crystal; symmetry; case; expt.; theory; remark; result
L10-ordered FePt; -; ε_biax = +0.5% in the (001) plane; unstrained FePt (P4/mmm): volume 13.80 Å³/atom (diffraction); SevenNet-0 (machine-learned potential); -; volume per atom 14 Å³/atom
CoGe4NiPd2; #6; [001] axis strained uniaxially by -1.5%; -; LDA; -; volume per atom 14 Å³/atom
Ga6PAs5; Cm; -1.5% biaxial strain in the (001) plane; -; PBE; -; computed smallest direct gap 0.479 eV
In2N5Sc3; #12; -; -; PBE; -; electron effective mass 0.48 m_e
KLaZr2O6; Pmm2; -; -; PBE+U; -; computed smallest direct gap 3.403 eV
Pd8Ge3Si; P-6m2; -; -; MACE-MPA-0 (machine-learned potential); without LO-TO splitting; highest-frequency Γ mode without LO–TO splitting 253 cm^-1
Bi2Te3; #166; ε_biax = -1% in the (0001) plane; unstrained Bi2Te3 (R-3m): volume 33.87 Å³/atom (diffraction); GFN1-xTB (tight binding); -; volume per atom 30 Å³/atom
GeHgSe2; #31; -; -; PBE; doubtful: it relaxed to a cell whose proportions differ from the given one's by over 8%; directional harmonic mean hole mass ⟨1/mh*⟩⁻¹ 1.048 m_e